Calculated properties

Task: estimate the r2SCAN meta-GGA result for Nb2VN3 (P-62m).
Answer: ΔHf -1.28 eV/atom

Q: What does r2SCAN meta-GGA give for EuB2O4 (Pccn) (remark: the magnetic order is undecided)?
A: The largest site-resolved magnetic moment is 6.72 Bohr magnetons, the magnetic polarization J is 1.02 T and the min(E_non-FM) − EFM is 0.0 meV per magnetic atom.

Q: What does HSE06 hybrid DFT give for Ca3Dy2O6 (C2/m) (remark: 4f levels left out)?
A: The calculated minimum direct energy gap is 5.68 eV.

Task: estimate the an estimate of Ce³⁺'s light (PBEsol ΔSCF and a learned potential's force constants) result for Ca10Ac5P4NI20 (P1) (site: Ac5).
Answer: Ce(III) luminescence Stokes shift (est.) 0.49 eV and estimated bandwidth of each component of the Ce³⁺ emission doublet at 300 K 281 meV